DFT results

- TiTa2Sb in Ama2: r²SCAN (remark: metallic, and in good metals electrons carry most of the heat) bulk over shear modulus 3.42, longitudinal sound speed 4.43 km/s, transverse sound speed 2.03 km/s, mean sound speed 2.29 km/s, Debye temperature 260 K, minimum lattice thermal conductivity 0.69 W/(m K)
- BaMgAgZn₂ in Imm2, no. 44: r²SCAN (remark: metallic, and in good metals electrons carry most of the heat) bulk over shear modulus 3.35, longitudinal sound speed 3.25 km/s, transverse sound speed 1.50 km/s, mean sound speed 1.69 km/s, Debye temperature 174 K, minimum lattice thermal conductivity 0.42 W/(m K)
- Ba₂MgAg₃In₄ in P4̄m2, no. 115: r²SCAN (remark: metallic, and in good metals electrons carry most of the heat) bulk over shear modulus 2.91, longitudinal sound speed 3.18 km/s, transverse sound speed 1.54 km/s, mean sound speed 1.74 km/s, Debye temperature 171 K, minimum lattice thermal conductivity 0.38 W/(m K)
- HfTi3Sb2 in I4mm: r²SCAN (remark: metallic, and in good metals electrons carry most of the heat) bulk over shear modulus 3.26, longitudinal sound speed 4.64 km/s, transverse sound speed 2.17 km/s, mean sound speed 2.44 km/s, Debye temperature 270 K, minimum lattice thermal conductivity 0.69 W/(m K)
- LuMoO4Cl in P-1: r²SCAN bulk over shear modulus 2.61, longitudinal sound speed 4.63 km/s, transverse sound speed 2.33 km/s, mean sound speed 2.61 km/s, Debye temperature 304 K, minimum lattice thermal conductivity 0.79 W/(m K)
- MgHg3Se4 in I-42m: r²SCAN+rVV10 bulk over shear modulus 3.89, longitudinal sound speed 3.18 km/s, transverse sound speed 1.39 km/s, mean sound speed 1.57 km/s, Debye temperature 154 K, minimum lattice thermal conductivity 0.36 W/(m K)
- Ba₄CaCu₃O₉ in Pm3̄n, no. 223: r²SCAN (remark: metallic, and in good metals electrons carry most of the heat) bulk over shear modulus 2.03, longitudinal sound speed 5.44 km/s, transverse sound speed 2.96 km/s, mean sound speed 3.30 km/s, Debye temperature 396 K, minimum lattice thermal conductivity 1.0 W/(m K)
- ScCuGe in P6₃mc, no. 186: r²SCAN (remark: metallic, and in good metals electrons carry most of the heat) bulk over shear modulus 1.47, longitudinal sound speed 5.88 km/s, transverse sound speed 3.51 km/s, mean sound speed 3.89 km/s, Debye temperature 457 K, minimum lattice thermal conductivity 1.1 W/(m K)
- InSbS₃ in Pnma, no. 62: r²SCAN+rVV10 bulk over shear modulus 1.84, longitudinal sound speed 3.63 km/s, transverse sound speed 2.03 km/s, mean sound speed 2.26 km/s, Debye temperature 235 K, minimum lattice thermal conductivity 0.52 W/(m K)
- Ba₂Ta₂O₇ in C2/m, no. 12: r²SCAN bulk over shear modulus 3.43, longitudinal sound speed 3.69 km/s, transverse sound speed 1.69 km/s, mean sound speed 1.90 km/s, Debye temperature 207 K, minimum lattice thermal conductivity 0.53 W/(m K)
- Ti2Co2Ir2GaAl in P-4m2: r²SCAN (remark: metallic, and in good metals electrons carry most of the heat) bulk over shear modulus 2.13, longitudinal sound speed 5.64 km/s, transverse sound speed 3.03 km/s, mean sound speed 3.38 km/s, Debye temperature 423 K, minimum lattice thermal conductivity 1.1 W/(m K)
- ScNbSi₂O₈ in I4̄m2, no. 119: r²SCAN bulk over shear modulus 2.07, longitudinal sound speed 9.40 km/s, transverse sound speed 5.10 km/s, mean sound speed 5.69 km/s, Debye temperature 777 K, minimum lattice thermal conductivity 2.3 W/(m K)
- LaTaIr2Al in I-4m2: r²SCAN (remark: metallic, and in good metals electrons carry most of the heat) bulk over shear modulus 8.05, longitudinal sound speed 3.87 km/s, transverse sound speed 1.26 km/s, mean sound speed 1.44 km/s, Debye temperature 158 K, minimum lattice thermal conductivity 0.48 W/(m K)
- Pr3Tl5 in Cmcm: r²SCAN (remark: metallic, and in good metals electrons carry most of the heat) bulk over shear modulus 2.35, longitudinal sound speed 2.93 km/s, transverse sound speed 1.52 km/s, mean sound speed 1.71 km/s, Debye temperature 165 K, minimum lattice thermal conductivity 0.35 W/(m K)
- Sc₂NiGa₈ in P4/mmm, no. 123: r²SCAN (remark: metallic, and in good metals electrons carry most of the heat) bulk over shear modulus 1.98, longitudinal sound speed 4.88 km/s, transverse sound speed 2.68 km/s, mean sound speed 2.99 km/s, Debye temperature 351 K, minimum lattice thermal conductivity 0.89 W/(m K)
- LaRuO₄F in C2/m, no. 12: r²SCAN bulk over shear modulus 3.71, longitudinal sound speed 3.98 km/s, transverse sound speed 1.77 km/s, mean sound speed 2.00 km/s, Debye temperature 226 K, minimum lattice thermal conductivity 0.61 W/(m K)
- FeAl₂TeO₈ in Cmmm, no. 65: r²SCAN+U bulk over shear modulus 1.57, longitudinal sound speed 8.83 km/s, transverse sound speed 5.18 km/s, mean sound speed 5.74 km/s, Debye temperature 807 K, minimum lattice thermal conductivity 2.4 W/(m K)
- FeGe in C2/m: r²SCAN (remark: metallic, and in good metals electrons carry most of the heat) bulk over shear modulus 1.63, longitudinal sound speed 5.14 km/s, transverse sound speed 2.99 km/s, mean sound speed 3.31 km/s, Debye temperature 408 K, minimum lattice thermal conductivity 1.1 W/(m K); vs experiment: FeGe (P6/mmm): mean speed of sound = 3.06 km/s (powder, 298 K, 57Fe nuclear inelastic scattering); FeGe (cubic B20, P213): Debye temperature = 390 K (single crystal, calorimetric, low-temperature specific heat)
- Sc₄MgRh₂Cu in R3̄m, no. 166: r²SCAN (remark: metallic, and in good metals electrons carry most of the heat) bulk over shear modulus 3.66, longitudinal sound speed 5.08 km/s, transverse sound speed 2.27 km/s, mean sound speed 2.57 km/s, Debye temperature 292 K, minimum lattice thermal conductivity 0.78 W/(m K)
- ScNi₂Rh in P4/mmm, no. 123: r²SCAN (remark: metallic, and in good metals electrons carry most of the heat) bulk over shear modulus 2.26, longitudinal sound speed 5.70 km/s, transverse sound speed 3.01 km/s, mean sound speed 3.36 km/s, Debye temperature 422 K, minimum lattice thermal conductivity 1.2 W/(m K)
- RbLi₂BiCl₆ in R3̄, no. 148: r²SCAN+rVV10 bulk over shear modulus 2.01, longitudinal sound speed 3.08 km/s, transverse sound speed 1.68 km/s, mean sound speed 1.88 km/s, Debye temperature 181 K, minimum lattice thermal conductivity 0.38 W/(m K)
- Zr₃Au₂Al₄ in C2/m, no. 12: r²SCAN (remark: metallic, and in good metals electrons carry most of the heat) bulk over shear modulus 1.84, longitudinal sound speed 5.33 km/s, transverse sound speed 2.99 km/s, mean sound speed 3.33 km/s, Debye temperature 376 K, minimum lattice thermal conductivity 0.91 W/(m K)
- Mn3Ni3Sn2 in R3m: r²SCAN (remark: metallic, and in good metals electrons carry most of the heat) bulk over shear modulus 3.34, longitudinal sound speed 4.59 km/s, transverse sound speed 2.12 km/s, mean sound speed 2.39 km/s, Debye temperature 294 K, minimum lattice thermal conductivity 0.84 W/(m K)
- Ag6MgF8 in R-3: r²SCAN bulk over shear modulus 4.50, longitudinal sound speed 3.88 km/s, transverse sound speed 1.61 km/s, mean sound speed 1.82 km/s, Debye temperature 227 K, minimum lattice thermal conductivity 0.69 W/(m K)